* SrMnGe in No. 129, treated as non-magnetic: r2SCAN formation energy per atom -0.01 eV atom⁻¹
* Na2Mo3Te3O16 in No. 5: r²SCANh volume 14.0 Å³ per atom [lab value: volume 14.07 Å³/atom (293 K, diffraction)]
* ScInO3 in No. 161: HSE06 calculated energy gap 4.44 eV
* CsOH·2H2O in No. 99, compare: structure: PBE against the same structure energy with respect to the lower-energy polymorph reported for the trial (PBE) 8 meV/atom
* Lu2BiZrO4 in P4/mmm: r²SCANh volume 15.7 Å³ per atom
* Cs3Sb (cesium antimonide) in No. 221: r2SCAN volume 50.5 Å³ per atom
* Rb2CuTaSe4 in F222: HSE06 calculated Eg^dir 2.85 eV
* KMnFeSe3 in No. 20: HSE06 calculated Eg^dir 1.79 eV
* RbInSnI6 in No. 74: HSE06 calculated energy gap 1.36 eV
* SrRh2Pt3Si3 in No. 63: r2SCAN net magnetization 0.00 μ_B/atom
* MnVO3F3 in R3: r²SCAN+U K0 61 GPa
* Na3UF8 in I4/mmm: r²SCAN+U (remark: the magnetic order is undecided) maximum on-site magnetic moment 0.86 Bohr magnetons, μ_0M_s 0.07 T, magnetic energy difference ΔE = E_other − EFM (lowest-energy other order) 0.0 meV per magnetic atom
* Cs2Sn2S5 in No. 15: HSE06 calculated energy gap 2.95 eV
* ZrIrB in Pnma: r2SCAN volume 13.7 Å³ per atom
* RbPuO3 in No. 140: r2SCAN maximum on-site magnetic moment 2.72 Bohr magnetons, μ_0M_s 0.00 T
* TlPbVS4 in I222: PBE formation energy per atom -0.63 eV atom⁻¹
* Ta12Mo2Ni5 in No. 22: r2SCAN formation energy per atom -0.14 eV atom⁻¹
* NbMoF6 in P4/mmm: r²SCAN+U formation energy per atom -2.86 eV atom⁻¹
* PbHgF3 in No. 139: HSE06 calculated Eg^dir 3.71 eV
* Rb2LiWBr6 in P-6m2: r2SCAN formation energy per atom -1.36 eV atom⁻¹
* Th2O2NH in No. 115: r2SCAN calculated energy gap 2.24 eV
* RbAu (rubidium auride) in No. 194: HSEsol volume 36.1 Å³ per atom [lab value: RbAu (Pm-3m): volume 34.41 Å³/atom (293 K, diffraction)]
* NaPbBiCl6 in No. 174: r2SCAN r2SCAN electronic dielectric constant 4.73
* Mg2PtSi in No. 194: PBE formation energy per atom -0.61 eV atom⁻¹
* LiHgVO4 in No. 24: r2SCAN volume 12.9 Å³ per atom
* SrCuSF in P4/nmm: r²SCAN+rVV10 net magnetization 0.00 μ_B/atom
* LiSb(BO3)2 in No. 7: r2SCAN volume 11.2 Å³ per atom
* LiMo4S8 in R3m: r2SCAN ρ_calc 4.52 g cm⁻³, E_compound − E_competing phases 60 meV/atom, cohesive energy per atom 4.64 eV atom⁻¹, density of states at the Fermi level 0.40 per eV per atom
* Tm3Mg4Ag2 in P-62m: PBE shear modulus G 17 GPa, Young's modulus 47 GPa
* half-Heusler GdPtBi: r2SCAN maximum on-site magnetic moment 7.06 Bohr magnetons, μ_0M_s 0.00 T, magnitude of the spin polarisation of the Fermi-level density of states 0.0 %, magnetic energy difference ΔE = E_other − EFM (lowest-energy other order) -7.6 meV per magnetic atom [lab value: ordered moment 7.6 μB (half-Heusler (MgAgAs type), for Gd, 0 K, neutron powder diffraction), saturation moment per atom 2.167 μB (single crystal, in a saturating field, 1.4 K, high-field magnetisation)]
* KCuSe in P4/nmm, no spin: r2SCAN formation energy per atom -0.73 eV atom⁻¹
* Mg3WN4 in Cmcm: PBEsol net magnetization 0.00 μ_B/atom